First-principles data

ZrS2, sheet
functional: PBE
formation energy: -1.55 eV per atom

Sr2CoVO6 (P4/mmm), at 4 GPa
functional: PBEsol
remark: doubtful
largest spin moment on one atom: 1.515 μB

BN (boron nitride) (F-43m), (001) in-plane biaxial strain of +1%
functional: MACE-MPA-0 (machine-learned potential)
energy relative to the unstrained cell: 2.960 meV/atom
mean in-plane stress, positive in tension: 7.906 GPa

HfZrTiN3 (I4mm)
functional: PBEsol
density of states within about 0.2 eV of the Fermi level: 0.349 states/eV per atom

H2MnO2 (C2/m), +2% strain along the [100] axis, no transverse cell relaxation
functional: LAK
largest spin moment on one atom: 4.560 μB
expt.: unstrained H2MnO2 (trigonal, P-3m1): ordered moment = 4.9 μB (for Mn, 4.2 K)

PbO (lead(II) oxide) (Pmn21)
functional: r2SCAN+rVV10
volume: 18.7 Å³ per atom
expt.: PbO (P4/nmm): volume = 19.88 Å³/atom (300 K, diffraction)

TiVO4 (Cmmm), -3% uniaxial strain along [010]
functional: RPBE
magnetic moment: 0.17 μB per atom

Ca2YInSe5 (Cmc21)
functional: MACE-MPA-0 (machine-learned potential)
bulk modulus: 36 GPa

SrEuTi2O6 (Fm-3m), external pressure of 3 GPa
functional: PBEsol
magnetic moment: 0.68 μB per atom

ZnSnCTe (I212121)
functional: PET-OMat-S (machine-learned potential)
shear modulus (Hill average): 34.43 GPa
Young's modulus (Hill average): 87.51 GPa

GeSnSTe (P4/mmm)
functional: PBE
volume: 27.0 Å³ per atom

BiSb3Se6 (R3m)
functional: r2SCAN+D3(BJ)
remark: doubtful: it includes the strain energy of another functional's geometry
formation energy: -0.31 eV per atom

Ba2AlTaO6 (Fm-3m)
functional: GW (G0W0 from PBE)
theoretical smallest direct gap: 5.228 eV

Hf3ZrSe8, atomically thin sheet, in-plane εxx = εyy = +1.5%
functional: r2SCAN
energy relative to the unstrained cell: 4.801 meV/atom
mean in-plane stress, positive in tension: 1.263 N/m

GaAl3Sb2As2 (Pm), +2% [010] uniaxial strain
functional: PET-OMat-S (machine-learned potential)
lowest optical phonon at the zone centre (negative if imaginary): 53.51 cm⁻¹

Bi4PO4Br (C2/m)
functional: SevenNet-0 (machine-learned potential)
volume: 19.0 Å³ per atom

SnWO5 (Pmc21)
functional: PET-OMAD-S (machine-learned potential)
remark: without LO-TO splitting
highest zone-center phonon: 1012 cm⁻¹

PbTi2SiO8 (P3m1), external pressure of 2 GPa
functional: PBEsol
remark: doubtful
hole mass (harmonic mean over directions): 2.570 m_e

WNb3S8 (P-6m2), (0001) in-plane biaxial strain of +2%
functional: GFN1-xTB (tight binding)
density of states within about 0.4 eV of the Fermi level: 0.734 states/eV per atom
energy relative to the unstrained cell: 6.990 meV/atom
mean in-plane stress, positive in tension: 3.033 GPa

MnSe2 (manganese diselenide) (Pa-3), biaxially strained by +3% in the (001) plane, cell otherwise fixed
functional: PBEsol
remark: not the ground state
density of states within about 0.4 eV of the Fermi level: 0.801 states/eV per atom
spin polarisation near the Fermi level: -73.77 %
largest spin moment on one atom: 1.186 μB
mean in-plane stress, positive in tension: 8.578 GPa
expt.: unstrained MnSe2 (pyrite, Pa-3): ordered moment = 5 μB (for Mn)

BaCuF4 (Cmc21), -1% [001] uniaxial strain
functional: PBEsol
lattice constant a: 4.331 Å
lattice constant b: 14.00 Å
lattice constant c: 5.536 Å
density: 5.479 g/cm³
mean distance to the nearest neighbour: 2.085 Å
shortest distance from Cu to its first shell of neighbours: 1.923 Å
expt.: BaCuF4 (Cmc21): a = 4.476, b = 13.972, c = 5.551 Å (diffraction, on the paper's own axes)

Y2Sc3GaN6 (Cm), fixed Y2Sc3InN6 cell
functional: PBE
mean distance to the nearest neighbour: 2.230 Å
mean distance from the Ga site to its 6 nearest neighbours: 2.343 Å

InGa5Al2N8 (I-4m2)
functional: PBE0@PBE
theoretical band gap: 3.62 eV

Hf2ZrSe6 (P-3m1)
functional: PBE+D3(BJ)
shear modulus (Hill average): 26.66 GPa
Young's modulus (Hill average): 64.09 GPa
elastic constant C11: 116.1 GPa
elastic constant C12: 22.31 GPa
elastic constant C13: 8.81 GPa

Ga2TeSe (R3m), (0001) in-plane biaxial strain of -1.5%
functional: HSE06@PBE
theoretical smallest direct gap: 1.167 eV
expt.: GaTe0.5Se0.5 (alloy, monoclinic, C2/m): band gap = 1.8 eV (nanostructure, photoluminescence)

La2NiGeO6 (P4/mmm)
functional: PET-OMat-S (machine-learned potential)
remark: without LO-TO splitting
highest zone-center phonon: 689 cm⁻¹

InGa2PAs2 (Imm2)
functional: LDA
electron effective mass: 0.03 electron masses

InGa3Al2N6 (P3m1)
functional: HSE06
theoretical smallest direct gap: 2.024 eV

Li2SnGa2As (P3m1)
functional: PBEsol
density: 5.045 g/cm³
mean distance to the nearest neighbour: 2.714 Å
lattice constant a: 4.508 Å
lattice constant c: 6.489 Å
mean distance from the Sn site to its 10 nearest neighbours: 2.959 Å

Na6SiS (P-6m2)
functional: PBEsol
density of states within about 0.2 eV of the Fermi level: 0.268 states/eV per atom

SnAl2HfO6 (P4/mmm)
functional: WC
hole mass (harmonic mean over directions): 0.381 m_e

t-tellurium
functional: vdW-DF-cx
volume: 32.4 Å³ per atom
expt.: volume = 33.77 Å³/atom (diffraction)